Computed values

Within DFT-LDA, orthorhombic PdV5 (No. 65) (-2.25% [001] uniaxial strain) is found to have a mean atomic volume of 12.7 A^3/atom.
Within optB88-vdW, WCu2Ag (P4/mmm) is found to have a mean atomic volume of 14.6 A^3/atom.
trigonal WTiS2Te2 (No. 156) was studied in r2SCAN+rVV10, where its mean atomic volume equals 22.5 A^3/atom.
hexagonal TiHfAsP (No. 186) was studied in MS2, where its mean atomic volume equals 17.2 A^3/atom.
Within GGA-PBEsol, tetragonal Hg2CdS3 (No. 119) is found to have a mean atomic volume of 25.3 A^3/atom.
Within MS0, tetragonal Ru3Zr2Hf (No. 123) is found to have a mean atomic volume of 17.0 A^3/atom.
Within optB88-vdW, tetragonal AlIn2La (No. 123) is found to have a mean atomic volume of 26.3 A^3/atom.
hexagonal AlTa (No. 187) was studied in TM, where its mean atomic volume equals 16.9 A^3/atom.
trigonal ZnCd2S2Te (No. 156) was studied in vdW-DF-cx, where its mean atomic volume equals 26.1 A^3/atom.
Within PET-OMAD-S (machine-learned potential), TiRuNiAl (P4mm) is found to have a mean atomic volume of 13.1 A^3/atom.
Within r2SCAN meta-GGA, orthorhombic HfSrO3 (No. 63) is found to have a mean atomic volume of 13.5 A^3/atom.
In experiments on unstrained RuB2 (Pmmn), the volume is 8.97 Å³/atom (diffraction). orthorhombic RuB2 ((010) biaxial strain, ε = +0.5%) was studied in CHGNet 0.3.0 (machine-learned potential), where its mean atomic volume equals 9.2 A^3/atom.
orthorhombic ZnGeO3 (No. 51) was studied in rVV10, where its mean atomic volume equals 12.2 A^3/atom.
La4SeS3At4 (Cm) was studied in r2SCAN+D3(BJ), where its mean atomic volume equals 37.1 A^3/atom.
Within AM05, hexagonal InCuTi (No. 194) is found to have a mean atomic volume of 16.2 A^3/atom.
In experiments on AlLiO2 (P41212), the volume is 10.43 Å³/atom (345 K, diffraction). tetragonal AlLiO2 (No. 122) was studied in MACE-MPA-0+D3(BJ) (machine-learned potential), where its mean atomic volume equals 10.2 A^3/atom.
Nb2Pt (I4/mcm) was studied in HSE06 hybrid DFT, where its mean atomic volume equals 17.5 A^3/atom.
When unstrained Ga2Se2Te (I41md) is measured, the volume is 28.26 Å³/atom (diffraction). tetragonal Ga2Se2Te (No. 109) ((110) biaxial strain, ε = -4.5%) was studied in PBEsol+SOC, where its mean atomic volume equals 26.7 A^3/atom.
Within HISS, Ba2Cu2HfS5 (C2/m) is found to have a mean atomic volume of 22.4 A^3/atom.
monoclinic AuAg2Na3Cl6 (No. 12) was studied in HSE06 hybrid DFT, where its mean atomic volume equals 29.0 A^3/atom.
tetragonal In2Zn2ScLu3 (No. 107) was studied in HSE06 hybrid DFT, where its mean atomic volume equals 22.6 A^3/atom.
Within r2SCAN meta-GGA, rhombohedral AlCo3Y2 (No. 166) is found to have a mean atomic volume of 15.7 A^3/atom.
Within HSE06 hybrid DFT, monoclinic CdAg2GeTe2Se2 (No. 5) ((100) biaxial strain, ε = +1.5%) is found to have a mean atomic volume of 29.7 A^3/atom.
Experimentally, Sn2Co (I4/mcm) has a volume of 18.42 Å³/atom (diffraction). Within r2SCAN+rVV10, tetragonal Sn2Co (No. 140) is found to have a mean atomic volume of 17.8 A^3/atom.